Calculated properties

We ran DD-RSH-CAM on rhombohedral YAlO3 (yttrium orthoaluminate) [R3c, #161] (on the lattice of BiAlO3) and found that its calculated bandgap is 8.24 eV. We ran r2SCAN+rVV10 on rhombohedral Mg6CdS7 [R3m, #160] and found that its calculated bandgap is 2.88 eV. We ran hybrid DFT (HSE06) on cubic CoVSi [F-43m, #216] (+2.4% biaxial strain in the (001) plane) and found that its calculated bandgap is 1.22 eV. We ran PBEsol+DMFT on MnNi3Ga2 [P-3m1] (-1.5% biaxial strain in the (0001) plane) and found that its calculated bandgap is 0.00 eV. When orthorhombic SnCdCu2S2Se2 [Fmm2, #42] is calculated with hybrid DFT (HSE06), the calculated bandgap is 0.86 eV. Experiment gives SiO2 (P42/mnm) an optical gap of 8.75 eV (single crystal, 290 K, optical absorption threshold). We ran DFT (LDA) on rutile-type silica and found that its calculated bandgap is 5.39 eV. In experiments on unstrained PdNa2C2 (P-3m1), the smallest direct gap is 2.09 eV (powder, diffuse reflectance). We ran DFT (LDA) on trigonal PdNa2C2 [P-3m1, #164] (-3.6% uniaxial strain along [0001]) and found that its calculated bandgap is 0.43 eV. When rhombohedral SnNi2La [R-3m, #166] is calculated with HSE12s+SOC, the calculated bandgap is 0.00 eV. We ran hybrid DFT (HSE06) on triclinic ZnMg3Cd2Te6 [P1, #1] and found that its calculated bandgap is 2.42 eV. When trigonal Cu2LaBaSb2 [P-3m1, #164] is calculated with DFT (r2SCAN), the calculated bandgap is 0.00 eV. We ran B1WC on Ba3Zr2PbO9 [P-3m1] and found that its calculated bandgap is 4.27 eV. We ran DFT (r2SCAN) on tetragonal AuScO [P4/nmm, #129] and found that its calculated bandgap is 0.00 eV. When B19 PtTi (+1.5% uniaxial strain along [001]) is calculated with hybrid DFT (HSE06), the calculated bandgap is 0.00 eV. When ZrSn3S6Se2 [C2/m] is calculated with B3PW91, the calculated bandgap is 1.51 eV. We ran hybrid DFT (HSE06) on trigonal MgCd3S3Te [P3m1, #156] and found that its calculated bandgap is 1.02 eV. When CdHg2TeSSe [P21] is calculated with hybrid DFT (HSE06), the calculated bandgap is 0.63 eV.